At the r2SCAN level, an aluminum atom occupying a gallium lattice site (Al_Ga) (6-fold site) in Ru3Ga4 [P-1] (under -0.5% of biaxial strain in the (100) plane, 1 in 20) (remark: doubtful: it includes the strain energy of another functional's geometry) shows a substitution energy of -0.21 eV.

According to PET-OMat-S (machine-learned potential), PtNiGeSi [P4mm] has a volume of 14.1 A^3/atom.

At the PET-OMat-S (machine-learned potential) level, a (11-20)-oriented surface of alpha-magnesium bismuthide (9.4 Å film) shows an E_surf of 0.38 J/m².

At the rev-vdW-DF2 level, Mg substituting for Sb in ScGe2SbTe5 [P3m1] (1 in 4) shows a calculated largest eigenvalue gap in the neighborhood of the Fermi level of 0.672 eV and a calculated HOMO-LUMO energy gap ΔE_HL of 0.000 eV.

At the HSE06@PBE level, a (11-20)-oriented surface of K2PtC2 [P-3m1] (7.6 Å film) shows an electron affinity (EA) of 2.19 eV.

In experiments on Mg2Ge (Fm-3m), the shear modulus is 46.8 GPa (Voigt average from measured stiffnesses), the C11 is 117.9 GPa, the C12 is 23 GPa (sound velocities) and the C44 is 46.5 GPa (sound velocities). At the r2SCAN level, antifluorite magnesium germanide [Fm-3m] shows a G_Hill of 49.84 GPa, a polycrystalline Young's modulus (Hill) of 115.7 GPa, an elastic tensor component C11 of 125.5 GPa, an elastic tensor component C12 of 22.57 GPa, an elastic tensor component C44 of 48.80 GPa and an isotropic Poisson ratio (VRH) of 0.161.

According to LDA, the (001) surface of karrooite (MgTi2O5) [Cmcm] (5.1 Å film) has a valence band maximum below the vacuum level of 6.36 eV.

At the PBEsol level, a thin (001)-oriented layer of MgPt2Al (about 10 Å thick (on the ordered crystal's own axes), with Ag for the outermost Mg) (remark: doubtful) shows a D(E) averaged from about 0.2 eV below to about 0.2 eV above E_F of 0.335 states/eV per atom.

According to HSE06, a thin (001)-oriented layer of strontium disilicide (about 8 Å thick, with Ge for the outermost Si) (remark: doubtful: this k-mesh is coarse for a metal) has a vacuum work function of 3.69 eV.

According to r2SCAN, Pt2PdNiSi4 [Pm] has a D(E) averaged from about 0.4 eV below to about 0.4 eV above E_F of 0.259 states/eV per atom.

At the r2SCAN level, Nb2WCN2 [P3m1] shows a D(E) averaged from about 0.2 eV below to about 0.2 eV above E_F of 0.146 states/eV per atom.

At the PBE level, an isolated sheet of TaVMoO8 (remark: doubtful) shows a valence band maximum below the vacuum level of 8.87 eV.

According to AM05, BaSnHf2O6 [Amm2] has a volume of 14.3 A^3/atom.

According to LDA, V5B2Si [I4/mcm] has a D(E) averaged from about 0.4 eV below to about 0.4 eV above E_F of 0.461 states/eV per atom.

According to vdW-DF2, a (100)-oriented surface of Sr2LaTaAs4 [C2/m] (14.3 Å film) (remark: doubtful) has a D(E) averaged from about 0.2 eV below to about 0.2 eV above E_F of 0.290 states/eV per atom.

At the PBEsol level, Bi substituting for S in rock-salt CdS [Fm-3m] (1 in 16) shows a substitution energy of 2.80 eV.

At the rVV10 level, a neutral Se-on-Sn antisite (site 3 of 4) in Sn2S2SeTe [P1] (24-atom cell) shows a mean outward displacement of first-shell atoms from the defect site of 0.005 Å and a maximum host-atom displacement of 0.099 Å.

Experiment gives MgO (Fm-3m) a mean surface energy of 1 J/m² (298 K). At the rigid-ion Morse (force field) level, a (10-10)-oriented surface of wurtzite magnesium oxide (5.7 Å film) shows an E_surf of 1.21 J/m².

At the LDA level, a (100)-oriented surface of InGa2Sb3 [I-4m2] (6.6 Å film) shows a valence band maximum below the vacuum level of 4.65 eV.

At the PBE level, a (100)-oriented surface of Au3In [Pmmn] (4.8 Å film) shows an E_surf of 0.56 J/m².

According to PBEsol, GeSiN2O [P2_1] has a mean high-frequency relative permittivity of 3.709.

Experimentally, bulk SnS2 (CdI2 type (C6), P-3m1) has a smallest direct gap of 2.88 eV (direct transition, optical absorption). According to PBEsol+D3, an isolated sheet of 4H-tin disulfide (2 layers) has a calculated E_g^dir of 1.671 eV.

In experiments on In2O3 (R-3c), a = 5.487, c = 14.51 Å (α, corundum) and the density is 7.31 g/cm³ (rhombohedral). According to PBE, corundum-type In2O3 [R-3c] has a lattice parameter along the a axis of 5.575 Å, a cell parameter along the c axis of 14.76 Å, a ρ of 6.963 g/cm3, a nearest-neighbor distance averaged over all atoms of 2.156 Å and a mean bond length at the In site for 6-fold coordination of 2.222 Å.

According to r²SCAN+D3(BJ)-ATM, a sulfur atom occupying a bromine lattice site (S_Br) in a sheet of gold(I) bromide (1 in 18) (remark: doubtful: the moment doesn't fit the electron count, so bands are partly filled on this k-mesh) has a net magnetic moment of the simulation cell (spin only) of 0.516 μB and a maximum atom-resolved spin moment of 0.184 μB.

At the MACE-MPA-0 (machine-learned potential) level, a (001)-oriented surface of B20 nickel monosilicide (8.9 Å film) shows an E_surf of 1.24 J/m².

According to PBEsol, a manganese atom occupying a hafnium lattice site (Mn_Hf) in HfNb2 [P-3m1] (25% Mn) has a lattice parameter along the a axis of 4.664 Å, a cell parameter along the c axis of 5.637 Å, a ⟨d⟩ from the doped site to its 14 NNs of 2.978 Å and a relative change in mean atomic volume of -5.096 %.

According to PBE+D3(BJ), an isolated sheet of TiZrNTe2 [R3m] (1 layer) has a nearest-neighbor distance averaged over all atoms of 2.478 Å, a separation of the outermost nuclei along the surface normal of 6.394 Å and a lattice parameter along the a axis of 3.372 Å.

According to PBEsol, a thin (110)-oriented layer of titanium dioxide (about 10 Å thick) has a lattice parameter along the a axis of 2.940 Å, a lattice constant b of 6.497 Å, a nearest-neighbor distance averaged over all atoms of 1.882 Å and a separation of the outermost nuclei along the surface normal of 8.911 Å.

At the PET-MAD-S 1.6 (machine-learned potential) level, CsReN2F2 [C2/c] shows a bulk modulus K of 29 GPa.

According to PET-OMat-S (machine-learned potential), a calcium atom occupying a magnesium lattice site (Ca_Mg) (site 2 of 2) in Mg3B2O6 [Pnnm] (1 in 12) has a substitution energy of -0.18 eV.

At the r2SCAN level, an antimony atom occupying a lead lattice site (Sb_Pb) in PbSiC2 [R3m] (under -1% of biaxial strain in the (0001) plane (on the ordered crystal's own axes), 1 in 7) shows a calculated largest eigenvalue gap in the neighborhood of the Fermi level of 0.749 eV and a calculated HOMO-LUMO energy gap ΔE_HL of 0.000 eV.

According to PBE+D3, an isolated sheet of indium(III) telluride [R-3m] (1 layer) has a D(E) averaged from about 0.2 eV below to about 0.2 eV above E_F of 0.393 states/eV per atom.